Computed values

Calculations on lutetium monotelluride (LuTe) in P6₃/mmc with PET-OMAD-S (machine-learned potential) yield a volume of 26.5 Å³ per atom. Measurements on LuTe (Fm-3m) find a volume of 26.48 Å³/atom (diffraction).

With GGA-PBEsol, we obtain for In2AuSb3 in Imm2 a volume of 32.5 Å³ per atom.

Calculations on SrSnO2 in P21/m with PET-OMAD-S (machine-learned potential) yield a volume of 20.1 Å³ per atom.

Calculations on CdMg2ZnS3Se in Cm with r²SCAN yield a volume of 23.3 Å³ per atom.

With GGA-PBE, we obtain for Ga₂Sc₂Li in P4/mbm a volume of 19.5 Å³ per atom.

With GGA-PBEsol, we obtain for AlSc₂GaO₆ in R3 a volume of 10.2 Å³ per atom.

Calculations on Se₂S in C2 with PET-OMAD-S+D3(BJ) (machine-learned potential) yield a volume of 21.3 Å³ per atom.

With PET-OMat-S (machine-learned potential), we obtain for Sn₂PdAu in P3̄m1 a volume of 22.2 Å³ per atom.

With PET-MAD-S 1.6+D3(BJ) (machine-learned potential), we obtain for SnZrS₄ in P2/m a volume of 23.0 Å³ per atom.

Calculations on ZrHfSi₂O₈ in I4̄m2 with MACE-MPA-0 (machine-learned potential) yield a volume of 11.2 Å³ per atom.

With revPBE+D3(BJ), we obtain for GaIn₂Al₃P₃As₃ in Cm a volume of 22.8 Å³ per atom.

With GGA-PBEsol, we obtain for Sn₂Pb₂TeSe₃ in I4/mmm a volume of 28.8 Å³ per atom.

With GGA-PBE, we obtain for Zr₃MgSi₄ in Imm2 a volume of 17.8 Å³ per atom.

With GGA-PBEsol, we obtain for beta-MoSi2 in P6222 a volume of 13.3 Å³ per atom. As measured, MoSi2 (I4/mmm) has a volume of 13.42 Å³/atom (diffraction).

Calculations on TiHfC in Cmmm with r²SCAN yield a volume of 14.7 Å³ per atom.

With PET-OMAD-S (machine-learned potential), we obtain for zinc-blende SiGe a volume of 21.2 Å³ per atom.

Calculations on Cd₅SeTe₄ in R3m with bond-order (force field) yield a volume of 32.7 Å³ per atom.

With PET-MAD-S 1.6 (machine-learned potential), we obtain for aluminum diboride (AlB₂) in P6/mmm a volume of 8.4 Å³ per atom.

Calculations on titanium dioxide (TiO₂) in P3₂21 with SevenNet-l3i5+D3(BJ) (machine-learned potential) yield a volume of 16.9 Å³ per atom. As measured, TiO2 (P42/mnm) has a volume of 10.41 Å³/atom (diffraction).

Calculations on indium (In) in Cmce with MACE-MPA-0 (machine-learned potential) (remark: doubtful: it relaxed to a cell whose proportions differ from the given one's by over 8%) yield a volume of 30.1 Å³ per atom. Experimentally, In (I4/mmm) has a volume of 26.02 Å³/atom (diffraction).

With GGA-PBEsol, we obtain for Na₂KSbS₄ in I4̄2m a volume of 24.3 Å³ per atom.

Calculations on AsSbSTe₂ in C2/m with SevenNet-l3i5+D3(BJ) (machine-learned potential) yield a volume of 26.5 Å³ per atom.

With LDA, we obtain for nickel monoaluminide (NiAl) in P6/mmm a volume of 13.3 Å³ per atom. Experiment gives NiAl (Pm-3m) a volume of 11.96 Å³/atom (diffraction).

With PET-OMAD-S (machine-learned potential), we obtain for Pb₂Si in Imm2 a volume of 33.2 Å³ per atom.

Calculations on GaIn₂AlAsP₃ in Cm with GFN1-xTB (tight binding) yield a volume of 23.9 Å³ per atom.

With GGA-PBE, we obtain for GaAlP₂ in P4̄m2 a volume of 20.9 Å³ per atom.

Calculations on YSc3AlInN6 in Pmm2 with GGA-PBEsol yield a volume of 11.6 Å³ per atom.

With GFN1-xTB (tight binding), we obtain for Al₂In₃AsP₄ in Cm a volume of 24.0 Å³ per atom.

Calculations on zinc-blende indium phosphide with GGA-PBEsol yield a volume of 25.4 Å³ per atom. Experiment gives it a volume of 25.03 Å³/atom (diffraction).

Calculations on La3Sn7 in Cmmm with PET-OMat-S (machine-learned potential) yield a volume of 28.8 Å³ per atom. In the lab, it shows a volume of 28.15 Å³/atom (293 K, diffraction).

With PET-OMat-S+D3(BJ) (machine-learned potential), we obtain for MoW₃S₆Se₂ in Cm a volume of 18.1 Å³ per atom.

With Stillinger-Weber (force field), we obtain for Cd4TeSe2S in P-42m a volume of 28.4 Å³ per atom.